PbGe3 (P-4m2), neutral V_Pb, 32-atom simulation cell
functional: PBE+rVV10L
electronic density of states near the Fermi level (within about 0.4 eV): 0.314 states/eV per atom

ScBi2FeO6 (R3), neutral Bi vacancy (site 2 of 2), 30-atom cell
functional: DFT-PBE
mean radial displacement of the defect's first coordination shell (positive outward): 0.204 Å
max. displacement of host atoms: 0.288 Å

Zn4Si3GeN8 (P1)
functional: DFT-r2SCAN
total (electronic + ionic) dielectric constant: 9.2

ThFe2 (Fd-3m), Hf substituting for Th, 25% Hf
functional: DFT-r2SCAN
cell length a: 7.375 Å
average bond length at the dopant site (16 nearest neighbors): 3.059 Å
atomic volume change ΔΩ/Ω0: -4.127 %

TiSnSi8C10 (R3m)
functional: GFN1-xTB (tight binding)
volume per atom: 11.5 Å³ per atom

SnGeSb2Te5 (Cm), (010) surface, 12.4 Å film
functional: DFT-PBE
ionization potential (IP): 4.54 eV

Zr4Co4BiSb3 (P-43m)
functional: DFT-r2SCAN
remark: doubtful: it includes the strain energy of another functional's geometry
formation energy referenced to the F-43m phases of ZrCoBi and ZrCoSb: 2.622 meV atom⁻¹

SnSb2Te4 (R-3m)
functional: rev-vdW-DF2
volume per atom: 32.6 Å³ per atom
lab value: volume = 31.94 Å³/atom (diffraction)

Hf2ZrTi2N5 (Imm2)
functional: DFT-PBE
electronic density of states near the Fermi level (within about 0.4 eV): 0.407 states/eV per atom

Sc4Al3GaO12 (R3)
functional: DFT-PBE
remark: doubtful: it includes the strain energy of another functional's geometry
formation energy referenced to the R32 phases of ScAlO3 and ScGaO3: 0.076 meV atom⁻¹

Y2GaAlN4 (Cm)
functional: DFT-PBEsol
cell length a: 12.44 Å
unit cell dimension b: 3.490 Å
c-axis length: 6.052 Å
density: 4.780 g/cm³
average nearest-neighbor distance: 1.989 Å
β (conventional cell): 119.1 deg

CaMgSi (P-6m2), (11-20) surface, 4.6 Å film
functional: vdW-DF-C09
electronic density of states near the Fermi level (within about 0.2 eV): 0.584 states/eV per atom

PdNi2(10-10) (P-3m1), 9.1 Å thick film
functional: MACE-MPA-0 (machine-learned potential)
γ_surf: 1.86 J m⁻²

wurtzite CdSe(10-10), 3.8 Å thick film
functional: MACE-MPA-0 (machine-learned potential)
γ_surf: 0.19 J m⁻²

AuInTe2(11-20) (P3m1), 9.1 Å thick film
functional: DFT-PBEsol
γ_surf: 0.15 J m⁻²

HfO2 (P-3m1)
functional: PBE+D3(BJ)
theoretical widest DOS gap near the Fermi level EF: 4.554 eV
theoretical occupied-unoccupied gap: 4.554 eV
lab value: HfO2 (monoclinic, P21/c): band gap = 5.8 eV

anti-CdI2-type Ti2O (P-3m1), (10-10) surface, 10.3 Å film
functional: DFT (LDA)
electronic density of states near the Fermi level (within about 0.2 eV): 1.225 states/eV per atom

wolframite NiWO4, Ga_Ni, 1-in-4 replacement
functional: DFT-PBE
cell length a: 4.623 Å
unit cell dimension b: 5.706 Å
c-axis length: 4.976 Å
average bond length at the dopant site (6 nearest neighbors): 2.019 Å
atomic volume change ΔΩ/Ω0: 0.275 %

ordered SnS0.5Se1.5 (Cm)
functional: PBE+D3(BJ)
volume per atom: 24.8 Å³ per atom

ordered PbSe0.5Te0.5 (R-3m)
functional: HSE03
theoretical direct gap Eg,dir: 0.665 eV
lab value: PbSe0.5Te0.5 (alloy, Fm-3m): band gap = 0.3 eV (300 K, optical gap)

Ni3RuSi8 (Pm-3m)
functional: DFT-PBEsol
electronic density of states near the Fermi level (within about 0.4 eV): 0.223 states/eV per atom

ordered Zr0.5Ti0.5N(10-10) (R-3m), 3.6 Å thick film
functional: DFT (LDA)
average nearest-neighbor distance: 2.032 Å
film thickness (nucleus to nucleus): 2.425 Å
separation of the closest pair of atoms: 1.957 Å

Hf5ZrN6 (P2/m), neutral V_Hf (site 3 of 3), 24-atom simulation cell
functional: DFT-PBEsol
electronic density of states near the Fermi level (within about 0.4 eV): 0.248 states/eV per atom

wurtzite ZnTe(10-10), 7.5 Å thick film
functional: HSE06@PBE
ionization potential (IP): 5.75 eV
lab value: ZnTe (cubic): ionisation energy = 5.76 eV (298 K, photoelectric threshold)

B1 ScN(001), 11.3 Å thick film
functional: DFT-PBE
average nearest-neighbor distance: 2.205 Å
film thickness (nucleus to nucleus): 8.921 Å
separation of the closest pair of atoms: 2.182 Å

TiTaC2 (P4/mmm)
functional: DFT-PBEsol
electronic density of states near the Fermi level (within about 0.4 eV): 0.297 states/eV per atom

FeCu5PtNi (Amm2)
functional: EAM (force field)
polycrystalline shear wave velocity: 2.159 km s⁻¹
θD from the mean sound velocity: 317.8 K

ScBiSb2Te6, 2D form
functional: DFT-HSE06
theoretical widest DOS gap near the Fermi level EF: 1.248 eV
theoretical occupied-unoccupied gap: 1.248 eV

MoVS4 (Pmmn), 2D form, 1L
functional: PET-MAD-S 1.6 (machine-learned potential)
remark: doubtful: it includes the strain energy of another functional's geometry
formation energy from the elements: -1.01 eV per atom

stannite-type Cu2ZnGeTe4, Ni_Cu, 1-in-8 replacement
functional: MACE-MPA-0 (machine-learned potential)
substitution energy E_sub: 0.29 eV

Pd2SeTe (P-6m2)
functional: DFT-PBE
cell length a: 4.071 Å
c-axis length: 5.741 Å
density: 8.451 g/cm³
average nearest-neighbor distance: 2.746 Å
separation of the closest pair of atoms: 2.738 Å

Mg6AlSn (P-6m2)
functional: DFT-r2SCAN
electronic density of states near the Fermi level (within about 0.4 eV): 0.372 states/eV per atom